The (11-20) surface of AlBiO3 [R-3] (7.6 Å film) was studied in SevenNet-0 (machine-learned potential), where its surface energy equals 0.61 J/m².

An iodine-on-tellurium substitution (I_Te) (site 3 of 3) in a sheet of ordered HfTe1.5S1.5 (in-plane εxx = εyy = +1%, 1/12 substitution) was studied in GGA-PBE (remark: doubtful: it includes the strain energy of another functional's geometry), where its substitution energy equals -0.02 eV.

Within DFT-LDA, neutral tin on the tellurium site (Sn_Te) (next to 3 Sn) in trigonal ZrSnS2Te2 [#156] (simulation box of 24 atoms) is found to have a density of states within about 0.4 eV of the Fermi level of 0.356 states/eV per atom.

A tin-on-indium substitution (Sn_In) in rhombohedral ordered Al0.75In0.25 [#166] (-1.5% biaxial strain in the (111) plane, 1/9 doping) was studied in r2SCAN+rVV10, where its density of states within about 0.4 eV of the Fermi level equals 0.395 states/eV per atom.

Within optB88-vdW, the (010) surface of orthorhombic TiW [#65] (film thickness 9.1 Å) is found to have a density of states within about 0.2 eV of the Fermi level of 1.488 states/eV per atom.

Experiment gives IrGe (Pnma) a band gap of 0 eV (a metal, no gap). orthorhombic IrGe [#62] was studied in r2SCAN+rVV10, where its calculated band gap equals 0.00 eV.

monoclinic ordered W0.5Mo0.5InAs [#12] was studied in GGA-PBEsol, where its density of states within about 0.2 eV of the Fermi level equals 0.703 states/eV per atom.

The (10-10) surface of hexagonal ReB2 [P63/mmc] (7.6 Å film) was studied in GGA-PBE, where its surface energy equals 3.19 J/m².

The (10-10) surface of TiFeS2 [P-3m1] (11.6 Å film) was studied in vdW-DF2 (remark: doubtful), where its work function equals 4.81 eV.

Within r2SCAN meta-GGA, the (11-20) surface of rhombohedral ordered Sc0.5In0.5N [#166] (film thickness 8.2 Å) is found to have a surface energy of 2.34 J/m².

orthorhombic W3Ge2Si4 [#42] was studied in PET-OMat-S (machine-learned potential) (remark: without LO-TO splitting), where its top optical phonon equals 395 cm⁻¹.

Within PBE+D2, a two-dimensional crystal of orthorhombic arsenic(III) oxide [#43] (number of layers: 3) is found to have an ionization potential of 6.07 eV.

Measurements on LiNbO3 (R3c) find an optical gap of 3.8 eV (single crystal, approximate, absorption edge at 330 nm). ferroelectric lithium niobate was studied in GW (G₀W₀@PBEsol), where its calculated band gap equals 5.09 eV.

The neutral oxygen vacancy (V_O) (next to 1 Ge and 2 Ti) in orthorhombic TiGeO4 [#65] (supercell size: 24 atoms, reference: pure elements) was studied in SevenNet-0+D3(BJ) (machine-learned potential), where its defect formation energy equals 4.75 eV.

Within GGA-PBE, cubic copper monotelluride [#225] is found to have a density of states within about 0.2 eV of the Fermi level of 0.493 states/eV per atom and a mean Fermi velocity of 9.614 10⁵ m/s.

As measured, Ba2LaNbO6 (C2/m) has a volume of 16.10 Å³/atom (diffraction). Within GGA-PBE, monoclinic Ba2LaNbO6 [#12] is found to have a volume of 16.5 Å³ per atom.

Within GGA-PBEsol, a tantalum-on-tungsten substitution (Ta_W) in trigonal TiWCN [#156] (25% Ta substitution) is found to have a density of states within about 0.4 eV of the Fermi level of 0.455 states/eV per atom, a spin polarisation near the Fermi level of 11.65 %, a net spin moment of the cell of 2.378 μB and a largest spin moment on one atom of 0.374 μB.

Within GGA-PBE, a two-dimensional crystal of monoclinic ordered Hf0.5Ti0.5S2 [#10] (number of layers: 1) is found to have an ionization potential of 6.02 eV.

Within GGA-PBE, the (110) surface of LiBi [P4/mmm] (4.7 Å film) (remark: doubtful) is found to have a density of states within about 0.2 eV of the Fermi level of 0.429 states/eV per atom.

CdSnPBi [R3m] was studied in GGA-PBE, where its energy of formation equals -0.01 eV per atom.

As measured, bulk NiSi (Pnma) has a band gap of 0 eV (a metal, no gap). Within optB88-vdW, the (100) surface of orthorhombic nickel monosilicide [#59] (film thickness 17.7 Å) is found to have a calculated band gap of 0.00 eV.

Within r2SCAN meta-GGA, a (010) film of TiIrSi2 (about 9 Å thick (on the ordered crystal's own axes), with Ge for the outermost Si) is found to have a density of states within about 0.2 eV of the Fermi level of 0.579 states/eV per atom.

Neutral interstitial silicon (Si_i) in beta-silicon nitride (28-site supercell, μ_Si at the Si-rich limit) was studied in GGA-PBE, where its defect formation energy equals 6.31 eV.

Within GGA-PBEsol, the (010) surface of orthorhombic ordered NbAs0.5P0.5 [#44] (film thickness 8.5 Å) is found to have a work function of 4.63 eV.

Within GGA-PBEsol, a two-dimensional crystal of ordered W0.5Mo0.5Se2 is found to have an ionization potential of 5.04 eV.

As measured, MoO2 (P21/c) has a work function of 5.9 eV (photoemission spectroscopy). The (001) surface of rutile-type molybdenum dioxide (film thickness 4.0 Å) was studied in GGA-PBEsol, where its work function equals 3.27 eV.

Neutral germanium on the silicon site (Ge_Si) (site 2 of 3) in triclinic ordered Ge0.625Si0.375 [#1] (32-site supercell, μ_Si at the Si-rich limit) was studied in GGA-PBE (remark: doubtful: it includes the strain energy of another functional's geometry), where its defect formation energy equals 0.00 eV.

The neutral bismuth vacancy (V_Bi) in hexagonal CoBi [#194] (simulation box of 32 atoms) was studied in r2SCAN meta-GGA, where its density of states within about 0.4 eV of the Fermi level equals 1.001 states/eV per atom.

Within DFT-LDA, a two-dimensional crystal of rhombohedral TiSeTe [#160] (number of layers: 5) is found to have a work function of 5.55 eV.

Within PBE+D3(BJ), the (11-20) surface of rhombohedral SrCu2Ga [#166] (film thickness 4.2 Å) (remark: doubtful: it includes the strain energy of another functional's geometry) is found to have a surface energy of 1.15 J/m².

In the lab, Mg0.5Zn0.5O (alloy) shows a band gap of 4.5 eV (film, metastable solid solution). Neutral magnesium on the zinc site (Mg_Zn) in rhombohedral ordered Mg0.5Zn0.5O [#166] (simulation box of 28 atoms) was studied in PBE0@PBE, where its calculated widest gap near the Fermi level equals 5.364 eV and its calculated gap between filled and empty levels equals 5.364 eV.

Within GGA-PBEsol, the (010) surface of monoclinic SnSi2N4 [#11] (film thickness 7.6 Å) is found to have an ionization potential of 5.66 eV.